DFT results

## NbVFe [Imma], -2.4% (010) biaxial strain
HSE06 hybrid DFT results
remark: without LO-TO splitting
highest zone-center phonon: 444 cm⁻¹

## BaSr2O3 [Immm]
rigid-ion Morse (force field) results
remark: without LO-TO splitting
highest zone-center phonon: 503 cm⁻¹

## germanium disulfide [I-42d], biaxially strained by +2.4% in the (110) plane, cell otherwise fixed
rev-vdW-DF2 results
remark: doubtful: it relaxed to a cell whose proportions differ from the given one's by over 8%; without LO-TO splitting
highest zone-center phonon: 369 cm⁻¹

## LaAuCdGe2 [I-4m2]
DFT (PBEsol) results
remark: without LO-TO splitting
highest zone-center phonon: 240 cm⁻¹

## ZrTiSb2O [C2/m]
SevenNet-0 (machine-learned potential) results
remark: doubtful: it relaxed to a cell whose proportions differ from the given one's by over 8%; without LO-TO splitting
highest zone-center phonon: 530 cm⁻¹

## NbAl2Mn3 [P4/mmm], with the lattice vectors of HfAl2Mn3
HSE06 hybrid DFT results
remark: without LO-TO splitting
highest zone-center phonon: 246 cm⁻¹

## AgGa2AsSe2 [I-4m2]
r2SCAN meta-GGA results
remark: without LO-TO splitting
highest zone-center phonon: 271 cm⁻¹

## rock-salt HfC [Fm-3m], +1% biaxial strain in the (111) plane
DFT (PBEsol) results
remark: without LO-TO splitting
highest zone-center phonon: 442 cm⁻¹

## TiRu4Al3 [I4/mmm]
HSEsol results
remark: without LO-TO splitting
highest zone-center phonon: 373 cm⁻¹

## B2 NiAl [Pm-3m], +6.75% shear strain between [001] and [110]
PET-OMAD-S (machine-learned potential) results
remark: without LO-TO splitting
highest zone-center phonon: 349 cm⁻¹

## Co2FeAl [Fm-3m], +1.5% uniaxial strain along [111], other dimensions held
SevenNet-0 (machine-learned potential) results
remark: without LO-TO splitting
highest zone-center phonon: 309 cm⁻¹

## cubic Laves phase NbCo2
MACE-MPA-0 (machine-learned potential) results
remark: without LO-TO splitting
highest zone-center phonon: 314 cm⁻¹

## ErSi2 [P6/mmm]
MACE-MPA-0 (machine-learned potential) results
remark: not the ground state; without LO-TO splitting
highest zone-center phonon: 380 cm⁻¹

## CaMg7O8 [P3m1]
r2SCAN+D3(BJ) results
remark: without LO-TO splitting
highest zone-center phonon: 604 cm⁻¹

## lithium tetracyanoborate [P-43m]
r2SCAN+D3(BJ)-ATM results
remark: without LO-TO splitting
highest zone-center phonon: 2339 cm⁻¹

## CoNi5 [P4/mmm], uniaxial strain ε = +0.8% along [110]
MEAM (force field) results
remark: without LO-TO splitting
highest zone-center phonon: 319 cm⁻¹

## SnHfO4 [Pmn21]
r2SCAN meta-GGA results
remark: without LO-TO splitting
highest zone-center phonon: 788 cm⁻¹

## Pb2LaS3 [P-3m1]
DFT (PBEsol) results
remark: without LO-TO splitting
highest zone-center phonon: 217 cm⁻¹

## AgSnGaF6 [P312]
r2SCAN meta-GGA results
remark: without LO-TO splitting
highest zone-center phonon: 513 cm⁻¹

## PdRhIn2 [Fm-3m]
DFT (PBEsol) results
remark: without LO-TO splitting
highest zone-center phonon: 161 cm⁻¹

## Ba2IrZnO6 [Fm-3m], under 6 GPa pressure
HSE06 hybrid DFT results
remark: not the ground state; without LO-TO splitting
highest zone-center phonon: 805 cm⁻¹

## HfZrSi4C6 [Cm]
r2SCAN meta-GGA results
remark: without LO-TO splitting
highest zone-center phonon: 799 cm⁻¹

## wurtzite InP [P63mc]
GFN1-xTB (tight binding) results
remark: without LO-TO splitting
highest zone-center phonon: 336 cm⁻¹
experiment: InP (zinc blende, F-43m): highest zone-centre phonon 302 cm⁻¹ (confocal micro-Raman)

## WTi3 [Cmmm]
PET-MAD-S 1.6 (machine-learned potential) results
remark: without LO-TO splitting
highest zone-center phonon: 207 cm⁻¹